{"compound": "BaAl2O4", "space_group": "P6322, No. 182", "system": "under +5.4% shear between [1-100] and [0001]", "method": "r²SCAN", "static dielectric constant": 11.1}
{"compound": "ScTiSi", "space_group": "P4/nmm, No. 129", "method": "HSE", "density of states within about 0.2 eV of the Fermi level [states/eV per atom]": 0.542}
{"compound": "Ru3RhAl4", "space_group": "Pmmm", "method": "GGA-PBEsol", "lowest optical phonon at the zone centre (negative if imaginary) [cm⁻¹]": 106.5, "electron-phonon coupling constant λ": 0.303, "electrons' mean free path at 300 K [nm]": 9.529}
{"compound": "Co2PtNi", "space_group": "I4/mmm, No. 139", "system": "(100)-plane biaxial strain: -3%", "method": "GGA-PBEsol", "volume [Å³ per atom]": 11.4}
{"compound": "SnMoSe4", "space_group": "Cm", "method": "HSE", "density of states within about 0.2 eV of the Fermi level [states/eV per atom]": 0.322}
{"compound": "Ga3TeSe2", "space_group": "Cm, No. 8", "method": "rVV10", "shear modulus (Hill average) [GPa]": 15.46, "Young's modulus (Hill average) [GPa]": 39.26, "Poisson's ratio (Hill average)": 0.270}
{"compound": "YNi2Ga2C", "space_group": "P4/mmm, No. 123", "method": "HISS", "elastic constant C33 [GPa]": 243.9, "elastic constant C44 [GPa]": 92.57, "Poisson's ratio (Hill average)": 0.269, "longitudinal speed of sound in a polycrystal [km/s]": 6.050, "transverse speed of sound in a polycrystal [km/s]": 3.402, "elastic Debye temperature [K]": 473.2}
{"compound": "TaIr", "space_group": "Cmmm", "system": "on the lattice of VIr", "method": "r²SCAN", "density of states within about 0.2 eV of the Fermi level [states/eV per atom]": 0.641, "mean Fermi velocity [10⁵ m/s]": 3.954}
{"compound": "K2NaLiTe2", "space_group": "P-4m2, No. 115", "method": "PET-MAD-S 1.6 (machine-learned potential)", "lowest optical phonon at the zone centre (negative if imaginary) [cm⁻¹]": 59.27}
{"compound": "Sr2ScO3H", "space_group": "I4mm", "method": "r²SCAN", "hole mass (harmonic mean over directions) [m_e]": 1.690}
{"compound": "Mg3BN3", "space_group": "P4/mmm, No. 123", "system": "+2.4% uniaxial deformation along [001]", "method": "r²SCAN", "energy relative to the unstrained cell [meV/atom]": 4.897, "uniaxial stress, positive in tension [GPa]": 6.062}
{"compound": "ZrSiSe", "space_group": "P4/nmm, No. 129", "method": "SCAN+rVV10", "volume [Å³ per atom]": 18.7, "measured": "volume 18.30 Å³/atom (diffraction)"}